DFT results

Within HSE06, a (001) slab of Pb2SeTe [I41/amd] (9.4 Å film) is found to have a theoretical direct band gap of 0.797 eV. In the lab, bulk PbSe0.5Te0.5 (alloy, Fm-3m) shows a band gap of 0.3 eV (300 K, optical gap).
Within r2SCAN, a Mo-on-Au substitution (Mo_Au) in Au3Cu [Pm-3m] (1 in 24) (remark: doubtful) is found to have a substitution energy of 1.4 eV.
Within PBEsol, a (10-10) slab of Al2Ti [P63/mmc] (8.8 Å film) is found to have a mean density of states in a window of roughly ±0.2 eV centred on EF of 0.726 states/eV per atom.
Within LDA, Mo substituting for V in Ca2VIr3 [P63/mmc] (1 in 6) is found to have a mean density of states in a window of roughly ±0.4 eV centred on EF of 0.718 states/eV per atom.
The (100) surface of SrCa4S5 [C2/m] (5.8 Å film) was studied in PBEsol+D3(BJ), where its E_vac − E_CBM equals 3.2 eV.
Within rev-vdW-DF2, an atomically thin sheet of Hg4O8STe [P2] (1 layer) is found to have an ionization energy of 7.2 eV.
Within OFR2, FeTi4Zn [P4/mmm] (remark: doubtful: it includes the strain energy of another functional's geometry) is found to have a formation energy of -0.2 eV/atom.
Within r2SCAN, a S-on-Te substitution (S_Te) (site 3 of 8) in Cd7MgTe8 [Cm] (1 in 24) is found to have a lattice constant a of 7.984 Å, a b lattice parameter of 4.610 Å, a cell length c of 30.20 Å, an average bond length at the dopant site (4 nearest neighbors) of 2.599 Å and a relative change in volume per atom of -1.331 %.
A (11-20) slab of BPt [P-3m1] (7.7 Å film) was studied in PBEsol, where its mean density of states in a window of roughly ±0.2 eV centred on EF equals 0.267 states/eV per atom.
Te substituting for Cl in a sheet of MnSn2O2Cl2 (1 in 10) was studied in HSE12 (remark: not the ground state; doubtful), where its ionization energy equals 5.7 eV.
Within r2SCAN+SOC, neutral Y on the Sn site (Y_Sn) (site 2 of 2) in InSn5Y8 [I-4] (28-atom cell, from the pure elements) (remark: doubtful: it includes the strain energy of another functional's geometry) is found to have a formation enthalpy of 3.7 eV.
Within B3LYP, a Si-on-As substitution (Si_As) in As2Cu3O8 [P-1] (1 in 4) (remark: not the ground state; doubtful: it relaxed to a cell whose proportions differ from the given one's by over 8%) is found to have a theoretical widest gap in the density of states around EF of 1.849 eV, a theoretical HOMO-LUMO gap of 1.849 eV, a net spin magnetic moment per cell of 5 μB and a maximum local spin moment of 0.752 μB.